Computed values

formula & space group & case & method & remark & result & measured \\
\hline
L12 Fe3Ga & Pm-3m, cubic & - & DFT (LDA) & - & density of states N(E) averaged over approximately EF ± 0.4 eV 0.808 states/eV per atom; DOS spin polarization near EF -17.23 %; maximum local spin moment 2.289 μB & Fe3Ga (Fm-3m): ordered moment 1.5 μB (for Fe, 298 K, site A) \\
Mg2NiGa8 & P4/mmm & neutral Mg vacancy, 33-atom cell & DFT-PBEsol & - & density of states N(E) averaged over approximately EF ± 0.4 eV 0.366 states/eV per atom & - \\
Sr3Al2Ge2 & Immm, orthorhombic & (010)-oriented surface, 12.0 Å thick & DFT-r2SCAN & - & average nearest-neighbor distance ⟨dNN⟩ 2.857 Å; separation of the film's two opposite outermost atomic planes 10.14 Å; separation of the closest pair of atoms 2.504 Å & - \\
LiHg2GaTe4 & I-42m, tetragonal & - & PET-MAD-S 1.6 (machine-learned potential) & - & polycrystalline shear modulus in the Voigt-Reuss-Hill approximation 12.96 GPa; VRH-averaged elastic modulus E 34.33 GPa; elastic constant C11 42.90 GPa; elastic constant C12 26.55 GPa; elastic constant C13 27.96 GPa; elastic constant C33 42.52 GPa & - \\
Sr2Ta2O7 & Cmcm, orthorhombic & potassium-on-strontium substitution (12-fold site), 1 out of 8 & DFT-PBEsol & - & energy of substitution 4.6 eV & - \\
HfSnS4 & Imma, orthorhombic & indium-on-hafnium substitution, 1 out of 4 & DFT-r2SCAN & - & a-axis lattice constant 7.364 Å; unit-cell parameter b 7.271 Å; lattice parameter c 10.57 Å; mean distance between the dopant and its 6 nearest neighbours 2.629 Å; ΔV_atom/V_atom 0.467 % & - \\
TeAsCl & P63mc, hexagonal & sheet, layer count 1 & HISS & doubtful & CBM depth below vacuum 5.3 eV & - \\
ordered Cd0.4Zn0.6S0.8Se0.2 & Imm2, orthorhombic & - & r2SCAN+rVV10 & - & me* 0.16 m₀ & - \\
Ca3SiO & Imma, orthorhombic & selenium-on-silicon substitution, 1 out of 6 & DFT-HSE06 & - & calculated largest energy gap near the Fermi level 0.682 eV; calculated HOMO-LUMO gap 0.000 eV & undoped Ca3SiO (Imma): band gap 0.87 eV (powder, diffuse reflectance) \\
Nb6Mo5Ge & Immm, orthorhombic & (001)-oriented surface, 20.3 Å thick & DFT-PBEsol & - & density of states N(E) averaged over approximately EF ± 0.2 eV 0.780 states/eV per atom & - \\
tetragonal Heusler Rh2CoSb & - & (100)-oriented surface, 7.9 Å thick & DFT (LDA) & - & vacuum work function 4.7 eV & - \\
Zr5Te4 & I4/m, tetragonal & bismuth-on-zirconium substitution (12-fold site), 1 out of 15 & DFT-r2SCAN & - & energy of substitution 1.2 eV & - \\
YRh2B2C & I4/mmm, tetragonal & (100)-oriented surface, 3.7 Å thick & DFT-r2SCAN & - & average nearest-neighbor distance ⟨dNN⟩ 1.832 Å; separation of the film's two opposite outermost atomic planes 1.923 Å; separation of the closest pair of atoms 1.478 Å & - \\
MoNb2AlC3 & Cm, monoclinic & - & DFT-PBEsol & - & density of states N(E) averaged over approximately EF ± 0.4 eV 0.363 states/eV per atom & - \\
Ni5Cu2Ga & I4/mmm, tetragonal & neutral gallium vacancy, 32-atom supercell & DFT-r2SCAN & - & density of states N(E) averaged over approximately EF ± 0.4 eV 0.821 states/eV per atom; DOS spin polarization near EF -48.46 %; net spin magnetization integrated over the cell 7.869 μB; maximum local spin moment 0.597 μB & - \\
La3Pd2Sn4 & C2/m, monoclinic & - & DFT-PBEsol & - & mean atomic volume 26 Å³ per atom & - \\
Ba2OTe & P4/nmm, tetragonal & antimony-on-tellurium substitution, 25% Sb doping & LAK & - & net spin magnetization integrated over the cell 1 μB; maximum local spin moment 0.269 μB & - \\
Ca2ZrPbO6 & R3, rhombohedral & - & DFT-PBEsol & doubtful & hole effective mass (harmonic mean over directions) 2.314 m₀ & - \\
ordered MgS0.2Te0.8 & I-4m2, tetragonal & - & DFT-HSE06 & - & calculated energy gap 3.0 eV & - \\
Ni5Cu & P4/mmm, tetragonal & (110)-oriented surface, 6.9 Å thick & DFT-r2SCAN & - & vacuum work function 4.8 eV & - \\
HfTi2Zn3 & P4/mmm, tetragonal & - & DFT-PBEsol & - & polycrystalline shear modulus in the Voigt-Reuss-Hill approximation 52.40 GPa; VRH-averaged elastic modulus E 138.1 GPa; elastic constant C11 153.0 GPa; elastic constant C12 112.0 GPa; elastic constant C13 114.2 GPa; elastic constant C33 151.1 GPa & - \\
Ti2NiAs & P21/m, monoclinic & (010)-oriented surface, 3.6 Å thick & DFT-HSE06 & doubtful: it includes the strain energy of another functional's geometry & E_surf 2.0 J/m2 & - \\
ordered Cd0.25Hg0.25Zn0.5Se & P1, triclinic & indium-on-zinc substitution (site 2 of 2), 1 out of 8 & DFT-HSE06 & - & calculated largest energy gap near the Fermi level 0.941 eV; calculated HOMO-LUMO gap 0.000 eV & - \\
GaAl2As3 & Cmc21 & (110) surface, 12.0 Å film & DFT (LDA) & - & CBM depth below vacuum 4.1 eV & - \\
Zr3RuZn2 & P-3m1, trigonal & neutral boron at an interstitial site, 36-atom supercell & vdW-DF2 & - & calculated HOMO-LUMO gap 0.000 eV & - \\
MoRu4Ni3 & Pmm2, orthorhombic & cobalt-on-ruthenium substitution (next to 4 Mo, 4 Ni and 4 Ru), 1 out of 16 & rev-vdW-DF2 & - & density of states N(E) averaged over approximately EF ± 0.4 eV 1.208 states/eV per atom & - \\
Pd3AgTe & P21/m, monoclinic & (010)-oriented surface, 9.4 Å thick & DFT-HSE06 & - & density of states N(E) averaged over approximately EF ± 0.2 eV 0.299 states/eV per atom & - \\
Pt2Sn3 & R-3c, rhombohedral & (11-20)-oriented surface, 10.2 Å thick & DFT-HSE06 & - & vacuum work function 4.2 eV & - \\
Cs2S & Pnma & (001) surface, 15.4 Å film & HSE03 & - & ionization energy 3.0 eV & - \\
Pt4Ni4Ga & - & (100) film, ~8 Å thick, indexed on the ordered crystal's axes, outermost Ni replaced by Co & DFT-PBEsol & - & average nearest-neighbor distance ⟨dNN⟩ 2.462 Å; height difference Δz between the highest and lowest atoms 6.637 Å; distance from a substituted site to the nearest host atom in the film 2.408 Å & - \\
MnNi4Ge & - & (100) film, ~11 Å thick, indexed on the ordered crystal's axes, outermost Ni replaced by Au & DFT-PBEsol & - & density of states N(E) averaged over approximately EF ± 0.2 eV 0.575 states/eV per atom; DOS spin polarization near EF 3.60 %; maximum local spin moment 3.446 μB & - \\
K2LiRhF6 & Fm-3m, cubic & - & DFT (LDA) & - & E_f -2.6 eV per atom & - \\